How well do first-principles methods describe GaC4N2H4Cl3 (C2/c)?

Volume. Calculations give 13.91 Å³/atom with r2SCAN+rVV10. Experiment gives 14.27 Å³/atom (123 K, diffraction).